First-principles data

With hybrid DFT (HSE06), we obtain for CsGeSbI6 [P312] a calculated energy band gap of 3.04 eV. Calculations on Ba1 Mn1 O8 Sb2 [C2/m, #12] (with the lattice vectors of BaMnAs$_2$O$_8$) with DFT-PBEsol yield a calculated energy band gap of 0.55 eV. Calculations on silica (SiO$_2$) [P6$_3$22, #182] (ε = -2.4% along [0001], all other strain components zero) with hybrid DFT (HSE06) yield a calculated energy band gap of 7.30 eV. In the lab, unstrained SiO2 (α-quartz, P3121) shows a band gap of 8.9 eV. Calculations on C$_{14}$H$_{12}$O$_8$S$_4$ [P-1, #2] (ε_[001] = -1%, uniaxial) with HSE06+D3(BJ) yield a calculated energy band gap of 1.62 eV. With DFT-PBEsol, we obtain for Fe1 Hf1 Rh1 Tl1 [F-43m, #216] a calculated energy band gap of 0.00 eV. With DFT (LDA), we obtain for Cu2 La2 O5 [Pbam, #55] (+2.4% biaxial strain parallel to (001), zero out-of-plane strain) a calculated energy band gap of 0.00 eV. Calculations on Ge2 Mo2 W1 [P4/mbm, #127] with HSEsol yield a calculated energy band gap of 0.00 eV. Calculations on Al1 La12 Sn3 [P4/mmm, #123] with HSE12 yield a calculated energy band gap of 0.00 eV. Calculations on Ag3 La1 Sb2 [P-3m1, #164] ([1-100], [11-20] shear strain component = +3.38%) with SCAN0 yield a calculated energy band gap of 0.86 eV. Calculations on K1 Li1 Nb2 S6 [R3, #146] ((10-10) in-plane biaxial strain of +1%) with GLLB-SC yield a calculated energy band gap of 2.22 eV. Calculations on H1 K1 P1 [P1, #1] with PBEsol+D3 yield a calculated energy band gap of 1.73 eV. With BLYP, we obtain for Au3 Sb1 Sr4 [I4/mmm, #139] ((001) in-plane biaxial strain of -2%) a calculated energy band gap of 0.00 eV. Calculations on Cd3 In1 [Pm-3m, #221] ((001) in-plane biaxial strain of +1.6%) with WC yield a calculated energy band gap of 0.00 eV. With SCAN, we obtain for Ca2Sr2SiGe [P-4m2] a calculated energy band gap of 0.63 eV. Calculations on ZnSnAs2 [Pmm2] with DFT (LDA) yield a calculated energy band gap of 0.00 eV. When ZnSnAs2 (I-42d) is measured, the band gap is 0.73 eV. With DD-r²SCANH, we obtain for ordered In$_{0.6}$Al$_{0.4}$P [R3m, #160] a calculated energy band gap of 2.06 eV. Experiment gives In0.6Al0.4P (alloy, P63mc) a band gap of 2.23 eV (nanostructure, 300 K, photoluminescence). With LDA (VWN), we obtain for Pd1 Pt4 [C2/m, #12] (at p = 4 GPa) a calculated energy band gap of 0.00 eV. Calculations on Cr1 Ga1 Pt2 [P4/mmm, #123] with PBEsol+DMFT yield a calculated energy band gap of 0.00 eV. Calculations on Be1 Hg3 S1 Te3 [Pmm2, #25] with hybrid DFT (HSE06) (remark: doubtful) yield a calculated energy band gap of 0.39 eV. With hybrid DFT (HSE06), we obtain for Br1 Cs1 S3 [R3m, #160] (with the lattice vectors of CsS$_3$Cl) a calculated energy band gap of 2.64 eV. With HSE06+D3, we obtain for C$_{14}$H$_{14}$F$_2$N$_2$OZn [P-1, #2] a calculated energy band gap of 2.78 eV. With hybrid DFT (HSE06), we obtain for B4 Ga1 P5 [R3m, #160] (remark: doubtful) a calculated energy band gap of 0.23 eV. With DFT-PBEsol, we obtain for As2 S2 Te1 [I4/mmm, #139] (with the lattice vectors of Sb$_2$S$_2$Te) a calculated energy band gap of 0.00 eV. With rVV10, we obtain for Ni5GaSe2 [I4/mmm] (-3% biaxial strain in the (001) plane, other dimensions held) a calculated energy band gap of 0.00 eV. Calculations on cesium tellurium iodide (Cs$_2$TeI$_6$) [Fm-3m, #225] with DD-RSH-CAM yield a calculated energy band gap of 2.45 eV. In the lab, it shows an optical gap of 1.59 eV (UV-vis reflectance). Calculations on Cs1 Sb1 Se1 Te1 [R3m, #160] with LMBJ yield a calculated energy band gap of 1.07 eV. Calculations on La6In2C [Fm-3m] with DFT (r2SCAN) yield a calculated energy band gap of 0.00 eV. With DFT (r2SCAN), we obtain for SrCaAgMg [Cm] a calculated energy band gap of 0.00 eV. Calculations on Cd1 N3 V1 Zn1 [Cm, #8] with hybrid DFT (HSE06) yield a calculated energy band gap of 2.33 eV. Calculations on AgAu4SbSn2 [Pmm2] with DFT (r2SCAN) yield a calculated energy band gap of 0.00 eV. Calculations on SnGe11Si2 [R3m] (at 4 GPa) with GW (G0W0@HSE06) (remark: doubtful) yield a calculated energy band gap of 0.52 eV. Calculations on InGa4PAs4 [R3m] with DFT (r2SCAN) yield a calculated energy band gap of 0.52 eV.